compound & space group & case & theory & average volume per atom [A^3/atom] & measured \\
\hline
rutile O2Ta & P42/mnm & - & PET-OMat-S (machine-learned potential) & 11.9 & O2Ta (I41/a): volume 11.31 Å³/atom (diffraction) \\
HgMgNaSb & F-43m & - & DFT-r2SCAN & 23.9 & - \\
CuGa2LiS2Se2 & C2 & - & DFT (LDA) & 19.8 & - \\
AsLaS2 & Cm & - & DFT-r2SCAN & 31.0 & - \\
GaLa3O & Pm-3m & - & DFT-r2SCAN & 25.1 & - \\
TiPd7 & I4/mmm & - & EAM (force field) & 15.2 & - \\
CuSSeY & Cmm2 & - & DFT-r2SCAN & 21.9 & - \\
PdSe2 & Pbca & - & optPBE-vdW & 21.0 & volume 21.20 Å³/atom (diffraction) \\
La2O3Y & P-3m1 & ε_biax = +2.4% in the (0001) plane & DFT-r2SCAN & 16.3 & - \\
C3Cr2Ta2 & C2/m & ε_biax = +3% in the (010) plane & HISS & 11.0 & - \\
ordered Cd0.5Mg0.5S0.75Te0.25 & R3m & - & DFT-r2SCAN & 26.2 & - \\
Al2GaZr & I4/mmm & pressure: 5 GPa & DFT (LDA) & 16.1 & - \\